MS2 gives rock-salt CdSe (-1.2% (110) biaxial strain) a V/N of 22 Å³ per atom. As measured, unstrained CdSe (P63mc) has a volume of 28.05 Å³/atom (diffraction).
DFT (PBEsol) predicts that orthorhombic Ca<sub>2</sub>Ni<sub>2</sub>Zn (Immm, orthorhombic) has a V/N of 18 Å³ per atom.
OFR2 predicts that monoclinic BrCa<sub>2</sub>Cl<sub>2</sub>O<sub>2</sub> (C2/m, monoclinic) has a V/N of 21 Å³ per atom.
DFT (PBEsol) gives Ga5AlN2P4 (P3m1) (-1.6% biaxial strain in the (11-20) plane) a V/N of 17 Å³ per atom.
HISS gives rhombohedral ordered BeCdS<sub>1.5</sub>Te<sub>0.5</sub> (R3m, rhombohedral) a V/N of 22 Å³ per atom.
DFT (r2SCAN) gives rhombohedral CInSc<sub>2</sub> (R3m, rhombohedral) a V/N of 18 Å³ per atom.
DFT (r2SCAN) gives tetragonal CuZn<sub>2</sub>Zr<sub>3</sub> (P4mm, tetragonal) a V/N of 18 Å³ per atom.
MACE-MPA-0+D3(BJ) (machine-learned potential) predicts that Mg2Ga2S3Te2 (P-3m1) has a V/N of 24 Å³ per atom.
DFT (r2SCAN) gives zinc-blende GaAs (F-43m) a V/N of 23 Å³ per atom. In the lab, it shows a volume of 22.59 Å³/atom (diffraction).
DFT (r2SCAN) gives tetragonal Cu<sub>2</sub>NiZn (P4/mmm, tetragonal) a V/N of 12 Å³ per atom. As measured, it has a volume of 12.01 Å³/atom (diffraction).
hybrid DFT (HSE06) predicts that RuAl (P2/m) has a V/N of 14 Å³ per atom. In the lab, RuAl (Pm-3m) shows a volume of 13.39 Å³/atom (diffraction).
TM gives MgYPt2 (Fm-3m) a V/N of 18 Å³ per atom.
r²SCAN+D4 gives trigonal Hg<sub>3</sub>SSe<sub>2</sub> (P3m1, trigonal) (under 8 GPa) a V/N of 25 Å³ per atom.
DFT (LDA) predicts that Rb2CdFCl3 (Immm) has a V/N of 25 Å³ per atom.
PET-OMat-S (machine-learned potential) gives tetragonal AsGeLaRu<sub>2</sub> (I4mm, tetragonal) a V/N of 19 Å³ per atom.
hybrid DFT (HSE06) gives tetragonal AgNi<sub>2</sub>Zn (P4/mmm, tetragonal) a V/N of 13 Å³ per atom.
DFT (r2SCAN) gives trigonal EuMn<sub>2</sub>Sb<sub>2</sub> (P-3m1, trigonal) (remark: not the ground state; doubtful) a V/N of 28 Å³ per atom.
DFT (r2SCAN) gives cubic BiOY<sub>3</sub> (Pm-3m, cubic) a V/N of 22 Å³ per atom.
hybrid DFT (HSE06) predicts that tetragonal CuRh<sub>3</sub> (I4/mmm, tetragonal) has a V/N of 13 Å³ per atom.
PET-OMat-S (machine-learned potential) predicts that tetragonal CuGeP<sub>2</sub> (I-42d, tetragonal) (+1% (001) biaxial strain) has a V/N of 19 Å³ per atom.
EAM (force field) gives cubic CuTi<sub>2</sub>W (Fm-3m, cubic) a V/N of 16 Å³ per atom.
DFT (r2SCAN) gives orthorhombic HgNZr<sub>2</sub> (Cmcm, orthorhombic) a V/N of 17 Å³ per atom.
r²SCAN+D3(BJ) gives trigonal ordered Ga<sub>0.875</sub>Al<sub>0.125</sub>S (P3m1, trigonal) a V/N of 22 Å³ per atom.
DFT (r2SCAN) gives triclinic Au<sub>4</sub>InPd (P-1, triclinic) a V/N of 18 Å³ per atom.